DFT results

r2SCAN+U gives Al₃MoO₆ (R3, rhombohedral) a formation energy from the elements of -3.0 eV per atom.
In the lab, K2C2O4 (Pbam) shows a formation enthalpy of -1347 kJ/mol, or -1.745 eV/atom (powder, 298.15 K, solution calorimetry). r2SCAN gives K₂C₂O₄ (dipotassium oxalate) (Pbam, orthorhombic) a formation energy from the elements of -1.7 eV per atom.
PBE predicts that dehydroxylated pyrophyllite (Al₂Si₄O₁₁) has a formation energy from the elements of -2.8 eV per atom.
In the lab, Bi2O3 (monoclinic, P21/c) shows a formation enthalpy of -1.19 eV/atom (298 K). r2SCAN+rVV10 gives Bi₂O₃ (bismuth trioxide) (Iba2, orthorhombic) a formation energy from the elements of -1.3 eV per atom.
r2SCAN predicts that NiOsO₄ (Cmmm, orthorhombic) has a formation energy from the elements of -1.2 eV per atom.
r2SCAN gives ordered Ta₀.₇₅Nb₁.₂₅N₃ (Pm, monoclinic) a formation energy from the elements of -1.2 eV per atom.
PBE gives ZrNiSi (Pnma) a formation energy from the elements of -0.9 eV per atom.
Experiment gives B2O3 (hexagonal, P3121) a formation enthalpy of -1272 kJ/mol, or -2.637 eV/atom. r2SCAN predicts that B2O3 (Cc) has a formation energy from the elements of -2.5 eV per atom.
r2SCAN gives MnVO₃ (Cc, monoclinic) a formation energy from the elements of -2.4 eV per atom.
r2SCAN predicts that NaLi₂NbO₄ (P2₁/m, monoclinic) has a formation energy from the elements of -2.5 eV per atom.
r2SCAN predicts that Ba₂LuF₇ (P1̄, triclinic) has a formation energy from the elements of -4.3 eV per atom.
r2SCAN+U predicts that Er₂CoPa₄O₁₄ (C2/m, monoclinic) has a formation energy from the elements of -3.8 eV per atom.
r2SCAN gives Cu₂ZnGeSe₄ (CZGSe) (P4̄2c, tetragonal) a formation energy from the elements of -0.4 eV per atom.
r2SCAN predicts that LaSbTe (Pnma, orthorhombic) has a formation energy from the elements of -1.5 eV per atom.
r2SCAN predicts that K₂NbS₃ (C2/m, monoclinic) has a formation energy from the elements of -1.4 eV per atom.
r2SCAN+U gives NiFe₂TcO₆ (Pc, monoclinic) a formation energy from the elements of -1.6 eV per atom.
r2SCAN+U predicts that CaDyV2O6 (P-1) has a formation energy from the elements of -3.1 eV per atom.
r2SCAN gives KMnGaAs₂ (I4̄m2, tetragonal) a formation energy from the elements of -0.6 eV per atom.
PBE gives Zn3(SO4)S2 (P21) a formation energy from the elements of -1.1 eV per atom.
r2SCAN gives YMnRuO₆ (P3̄1c, trigonal) a formation energy from the elements of -2.2 eV per atom.
PBE gives HgPSe₃ (C2/c, monoclinic) a formation energy from the elements of -0.1 eV per atom.
r2SCAN predicts that Tm₃Lu₃PtBi₂ (P6̄2m, hexagonal) has a formation energy from the elements of -0.8 eV per atom.
In the lab, CsSH (Pm-3m) shows a formation enthalpy of -263.2 kJ/mol. r2SCAN predicts that CsSH (P4mm) has a formation energy from the elements of -0.9 eV per atom.
r2SCAN predicts that HfZr2TiAl3 (P-6m2) has a formation energy from the elements of -0.4 eV per atom.
As measured, AgSbSe2 (Fm-3m) has a formation enthalpy of -91 kJ/mol, or -0.236 eV/atom (298 K, EMF). HSEsol predicts that AgSbSe₂ (silver antimony diselenide) (R3̄m, rhombohedral) has a formation energy from the elements of -0.2 eV per atom.
r2SCAN predicts that MnCo₂As (I4̄, tetragonal) has a formation energy from the elements of -0.1 eV per atom.
PBE gives Er3O4Br (Cmcm) a formation energy from the elements of -3.3 eV per atom.
PBE predicts that ThUS₃ (Pnma, orthorhombic) has a formation energy from the elements of -1.7 eV per atom.
PBE gives Li₈Al₄Te (R3̄m, rhombohedral) a formation energy from the elements of -0.3 eV per atom.
r2SCAN predicts that Sm₂Y₂BiSb (I4mm, tetragonal) has a formation energy from the elements of -0.9 eV per atom.
r2SCAN+rVV10 predicts that GdGaI (P3̄m1, trigonal) has a formation energy from the elements of -1.2 eV per atom.
When GdH2 (Fm-3m) is measured, the formation enthalpy is -196.2 kJ/mol. r2SCAN predicts that β-gadolinium dihydride has a formation energy from the elements of -0.7 eV per atom.